rVV10 predicts that PtSnS₂Te₂ (P2/m, #10) (remark: doubtful: it relaxed to a cell whose proportions differ from the given one's by over 8%) has a mean atomic volume of 26.0 Å3/atom.
optB86b-vdW gives Co₂VTiSb₂ (P4̄m2, #115) a mean atomic volume of 16.5 Å3/atom.
DFT (r2SCAN) gives CsGeSbI₆ (P312, #149) (under 4 GPa) a mean atomic volume of 39.9 Å3/atom.
N12 predicts that NbTi₂C₂Si (P6₃mc, #186) has a mean atomic volume of 11.8 Å3/atom.
DFT (r2SCAN) predicts that KNaYScS4 (P2/m) has a mean atomic volume of 23.3 Å3/atom.
hybrid DFT (HSE06) gives C54 niobium disilicide a mean atomic volume of 14.5 Å3/atom. In experiments on NbSi2 (P6222), the volume is 14.60 Å³/atom (diffraction).
hybrid DFT (HSE06) gives WO3 (P-421m) (-1.5% biaxial strain in the (100) plane) a mean atomic volume of 13.8 Å3/atom. In experiments on unstrained WO3 (P21/c), the volume is 13.24 Å³/atom (diffraction).
PET-OMAD-S+D3(BJ) (machine-learned potential) gives BaSeSO₆ (R3, #146) a mean atomic volume of 22.2 Å3/atom.